Computed values

formula & symmetry & case & method & remark & result & measured \\
\hline
orthorhombic Al1 N6 Sc4 Y1 & Pmmm & Sc-site In (In$_\text{Sc}$) (site 1 of 2), 1 in 8 & PBEsol & - & calculated largest E$_g$ near the Fermi energy 0.390 eV; calculated HOMO-LUMO energy gap ΔE$_{HL}$ 0.390 eV & - \\
rhombohedral Cs2 I6 Sc1 Tl1 & R-3 & I-site Br (Br$_\text{I}$), 1 in 18 & HSE06 & - & calculated largest E$_g$ near the Fermi energy 3.411 eV; calculated HOMO-LUMO energy gap ΔE$_{HL}$ 3.411 eV & - \\
scheelite-type ScVO4 & I41/a & Bi substituting for Sc, 1 in 8 & HSE06 & - & calculated largest E$_g$ near the Fermi energy 3.351 eV; calculated HOMO-LUMO energy gap ΔE$_{HL}$ 3.351 eV & undoped ScVO4 (I41/amd): optical gap 3.49 eV (77 K, lowest band of the luminescence excitation spectrum) \\
cubic Cs2 H6 In1 Na1 & Fm-3m & neutral Cu interstitial (Cu$_\text{i}$), 40-atom cell & r2SCAN & - & calculated largest E$_g$ near the Fermi energy 1.352 eV; calculated HOMO-LUMO energy gap ΔE$_{HL}$ 0.000 eV & - \\
Pb2SnSeTe2 & P1 & neutral Se vacancy (next to 3 Pb and 3 Sn), 24-atom cell & M06-SX & - & calculated largest E$_g$ near the Fermi energy 0.259 eV; calculated HOMO-LUMO energy gap ΔE$_{HL}$ 0.259 eV & - \\
Cd3Zn3S4Se2 & P1 & neutral Se interstitial, 36-atom cell & PBEsol & - & calculated largest E$_g$ near the Fermi energy 0.913 eV; calculated HOMO-LUMO energy gap ΔE$_{HL}$ 0.913 eV & - \\
rhombohedral Ag1 Br1 O2 Sr2 & R-3m & Ag-site Hg (Hg$_\text{Ag}$), 1 in 4 & HSE06 & - & calculated largest E$_g$ near the Fermi energy 1.994 eV; calculated HOMO-LUMO energy gap ΔE$_{HL}$ 1.264 eV; net spin magnetization integrated over the cell 1 μB; maximum atom-resolved spin moment 0.255 μB & - \\
monoclinic Al2 K1 Nb1 O6 & C2/c & neutral O vacancy (V$_\text{O}$) (site 2 of 3), 40-atom cell & HSE06 & - & calculated largest E$_g$ near the Fermi energy 3.049 eV; calculated HOMO-LUMO energy gap ΔE$_{HL}$ 2.674 eV & - \\
rhombohedral As4 In7 P2 Sb1 & R3m & neutral Sb-on-As antisite defect (Sb$_\text{As}$) (site 3 of 4), 42-atom cell & HSE06 & - & calculated largest E$_g$ near the Fermi energy 0.250 eV; calculated HOMO-LUMO energy gap ΔE$_{HL}$ 0.250 eV & - \\
monoclinic Hg1 P2 & Cm & - & HISS & - & calculated largest E$_g$ near the Fermi energy 0.740 eV; calculated HOMO-LUMO energy gap ΔE$_{HL}$ 0.740 eV & - \\
tetragonal Hg1 S1 & P4$_2$/mnm & neutral S vacancy (V$_\text{S}$), 32-atom cell & M06-HF & - & calculated largest E$_g$ near the Fermi energy 5.583 eV; calculated HOMO-LUMO energy gap ΔE$_{HL}$ 5.583 eV & undoped Hg1 S1 (red Hg1 S1, P3121): band gap 2.1 eV \\
tetragonal Ca1 O4 Sc2 & I4$_1$/amd & O-site P (P$_\text{O}$), 1 in 16 & LDA & - & calculated largest E$_g$ near the Fermi energy 1.556 eV; calculated HOMO-LUMO energy gap ΔE$_{HL}$ 0.000 eV & - \\
Ca3SbBr3 & Pm-3m & - & HISS & - & calculated largest E$_g$ near the Fermi energy 2.834 eV; calculated HOMO-LUMO energy gap ΔE$_{HL}$ 2.834 eV & - \\
InGa3Al4As8 & Pm & - & DD-RSH-CAM & - & calculated largest E$_g$ near the Fermi energy 1.694 eV; calculated HOMO-LUMO energy gap ΔE$_{HL}$ 1.694 eV & - \\
trigonal ordered In$_{0.25}$Al$_{0.75}$As$_{0.125}$Sb$_{0.875}$ & P3m1 & Sb-site S (S$_\text{Sb}$) (site 6 of 7), 1 in 28 & HSE06 & doubtful & calculated largest E$_g$ near the Fermi energy 0.490 eV; net spin magnetization integrated over the cell 0.000 μB; maximum atom-resolved spin moment 0.000 μB & - \\
triclinic ordered Rb$_2$AgAsSe$_{0.5}$S$_{3.5}$ & P1 & middle pair & r²SCAN50 & - & calculated largest E$_g$ near the Fermi energy 5.141 eV; calculated HOMO-LUMO energy gap ΔE$_{HL}$ 5.141 eV & - \\